Calculated properties

At the GGA-PBEsol level, orthorhombic InGaN2 in Pmn21 shows a volume of 13.5 Å³/atom.
At the GGA-PBEsol level, tetragonal SnWO5 in I4mm (remark: doubtful) shows a m_e* of 1.08 m₀.
At the HSE06@PBE level, cubic K2InBO4 in F-43m shows a theoretical band gap of 3.76 eV.
At the r²SCAN level, a two-dimensional crystal of HfSSe (in-plane ε_xx = ε_yy = +0.8%) shows a mean NN distance of 2.589 Å, a geometric thickness (center to center of the outermost atoms) of 3.162 Å, a shortest center-to-vertex distance in the Se coordination polyhedron of 2.669 Å and a longest center-to-vertex distance in the Se coordination polyhedron of 2.675 Å.
At the PET-OMAD-S+D3(BJ) (machine-learned potential) level, rhombohedral LaSc2In2N5 in R3m shows an E_f of -1.05 eV/atom.
In the lab, unstrained ZnO (P63mc) shows a band gap of 3.2 eV (300 K). At the HSE06@PBE level, B4 ZnO (+3.6% shear deformation between [0001] and [11-20]) shows a theoretical minimum direct band gap of 2.425 eV.
According to GGA-PBEsol, ZrTaWSi6 in P2 (+0.75% uniaxial strain along [010]) has a volume of 14.6 Å³/atom.
According to GGA-PBE, TaNb3C2N2 in Pmm2 (-1.5% biaxial strain in the (100) plane) has a longest center-to-vertex distance in the C coordination polyhedron of 2.218 Å and a lattice strain perpendicular to the (100) planes of 1.013 %.
At the GGA-PBEsol level, orthorhombic MgTiCl3 in Cmcm (with the lattice vectors of MgZrCl3) shows a DOS within ~0.2 eV of E_F of 0.620 states/eV per atom, a spin polarisation in the vicinity of the Fermi level of 75.12 % and a maximum local spin moment of 2.078 μ_B.
At the GGA-PBE level, monoclinic Hf3SiO8 in C2/m (+2% biaxial strain parallel to (010), zero out-of-plane strain) shows a mean NN distance of 1.950 Å, a shortest center-to-vertex distance in the O coordination polyhedron of 1.840 Å and a longest center-to-vertex distance in the O coordination polyhedron of 2.114 Å.
According to LDA, trigonal WTaSe2Te2 in P3m1 (P = 4 GPa) has a DOS within ~0.2 eV of E_F of 0.568 states/eV per atom.
Experimentally, Mo2Se3Te (alloy, P63/mmc) has an optical gap of 1.42 eV (1 layer, photoluminescence peak). According to PBE+D3(BJ), trigonal Mo2Se3Te in P3m1 ((0001)-plane biaxial strain: -2.4%) has a theoretical minimum direct band gap of 1.106 eV.